Calculated properties

Q: What does PBE+D3(BJ) give for VSe$_{2}$ (space group P$\bar{3}$m1) (cell parameters taken from HfSe$_{2}$) (remark: without LO-TO splitting)?
A: The highest optical phonon frequency at Γ is 237 cm^-1.

Q: What does PET-MAD-S 1.6 (machine-learned potential) give for Os$_{2}$AgZn$_{4}$Ga (space group R$\bar{3}$m) (remark: without LO-TO splitting)?
A: The highest optical phonon frequency at Γ is 211 cm^-1.

Q: What does PET-OMat-S (machine-learned potential) give for Ru2RhNiAl4 (space group R-3m) (remark: without LO-TO splitting)?
A: The highest optical phonon frequency at Γ is 345 cm^-1.

Q: What does GGA-PBEsol give for BaTe$_{2}$ (space group I4/mcm) (ε$_{biax}$ = +2% in the (001) plane, all other strains zero) (remark: without LO-TO splitting)?
A: The highest optical phonon frequency at Γ is 169 cm^-1.

Q: What does DFT-LDA give for In2Ga2As3Sb (space group Cm) (remark: without LO-TO splitting)?
A: The highest optical phonon frequency at Γ is 258 cm^-1.

Task: estimate the GGA-PBE result for Sc2InN3 (space group I4/mmm) (remark: without LO-TO splitting).
Answer: highest optical phonon frequency at Γ 559 cm^-1

Task: estimate the PBE+D3(BJ) result for ScGaS$_{3}$ (space group P3m1) (P = 1.5 GPa) (remark: without LO-TO splitting).
Answer: highest optical phonon frequency at Γ 428 cm^-1

Task: estimate the r²SCAN result for wurtzite SiGe ((0001) plane strained biaxially by +2.4%) (remark: without LO-TO splitting).
Answer: highest optical phonon frequency at Γ 406 cm^-1
When Si0.5Ge0.5 (diamond-type random alloy, Fd-3m) is measured, the highest zone-centre phonon is 490 cm⁻¹ (film, 300 K, Raman scattering).